First-principles data

Al3AsP2 (I-4m2) (ε_biax = +1.5% in the (001) plane) was studied in SCAN, where its atomic volume equals 21.5 A^3/atom.
NbVAl (Imma) was studied in PBEsol, where its atomic volume equals 15.2 A^3/atom.
Within PBEsol, Al5Bi2PSb2 (R3m) (ε_biax = +0.8% in the (0001) plane) is found to have an atomic volume of 28.7 A^3/atom.
inverse perovskite AlCSc3 was studied in PBEsol, where its atomic volume equals 17.8 A^3/atom.
Within PBEsol, Al12Mn (Im-3) is found to have an atomic volume of 15.7 A^3/atom.
AsB2P (I-42d) (ε_biax = +0.8% in the (100) plane) was studied in GFN1-xTB (tight binding), where its atomic volume equals 12.6 A^3/atom.
ordered Sn0.125Ge0.25Si0.625 (P-42m) was studied in GFN1-xTB (tight binding), where its atomic volume equals 23.6 A^3/atom.
Ac2S2Te (P-3m1) was studied in PBEsol, where its atomic volume equals 32.1 A^3/atom.
Within PET-OMat-S (machine-learned potential), CuMgSe2 (Cm) is found to have an atomic volume of 23.8 A^3/atom.
InPd (Pm-3m) (ε_biax = +1% in the (111) plane) was studied in TM, where its atomic volume equals 17.4 A^3/atom.
AuPtRhTi (Pmmm) was studied in PBEsol, where its atomic volume equals 14.9 A^3/atom.
Ag2Al (Cm) was studied in PBEsol, where its atomic volume equals 16.2 A^3/atom.
AuMgZnZr (F-43m) was studied in PET-OMat-S (machine-learned potential), where its atomic volume equals 18.4 A^3/atom.
LuO8ScTa2 (I-4m2) was studied in HSE06, where its atomic volume equals 13.6 A^3/atom.
Within MS1, BrClMgO2Sr2 (I4mm) is found to have an atomic volume of 19.8 A^3/atom.
As measured, unstrained HgK2Se4Sn (I-42m) has a volume of 28.27 Å³/atom (diffraction). HgK2Se4Sn (I-42m) (ε_biax = +1.5% in the (001) plane) was studied in SG4, where its atomic volume equals 28.7 A^3/atom.
Within SevenNet-l3i5 (machine-learned potential), In3S6Sc (R3) is found to have an atomic volume of 22.5 A^3/atom.
Bi2SSeCl2 (Cm) was studied in rVV10, where its atomic volume equals 29.3 A^3/atom.
ordered Ge0.125Si0.875 (Cm) (ε_biax = -2.4% in the (001) plane) was studied in PET-OMAD-S (machine-learned potential), where its atomic volume equals 19.7 A^3/atom.
ClCsHRb (R3m) was studied in WC, where its atomic volume equals 33.3 A^3/atom.
Within vdW-DF3-opt1, η-Hf3N2 (R-3m) is found to have an atomic volume of 13.6 A^3/atom.
As measured, Cl6Rb2Ti (Fm-3m) has a volume of 27.13 Å³/atom (diffraction). Within PET-OMat-S (machine-learned potential), Cl6Rb2Ti (P-3m1) is found to have an atomic volume of 29.8 A^3/atom.
LaLu3S4F4 (Imm2) was studied in vdW-DF-cx, where its atomic volume equals 16.7 A^3/atom.
CSi6Sn (Cm) was studied in HISS, where its atomic volume equals 18.5 A^3/atom.
AgAlF6In2 (Fm-3m) was studied in r2SCAN, where its atomic volume equals 15.2 A^3/atom.
Within PET-OMAD-S (machine-learned potential), CdMg2S3 (Cc) is found to have an atomic volume of 23.2 A^3/atom.
Within rVV10, HfSeTe (P3m1) (uniaxial strain ∥ [11-20]: +1.2%) is found to have an atomic volume of 28.6 A^3/atom.
Within HSE06, ordered In0.25Ga0.75P0.75Sb0.25 (R3m) (ε_biax = -0.5% in the (0001) plane) is found to have an atomic volume of 23.6 A^3/atom.
Within r2SCAN, Al3Rh2W (P4/mmm) is found to have an atomic volume of 13.9 A^3/atom.
Within HSE06, CdHg3Se2STe (Cm) is found to have an atomic volume of 29.9 A^3/atom.
AlCdLiTe3 (Cm) was studied in r2SCAN, where its atomic volume equals 31.7 A^3/atom.
MoV2 (I41/amd) was studied in r2SCAN+SOC, where its atomic volume equals 14.2 A^3/atom.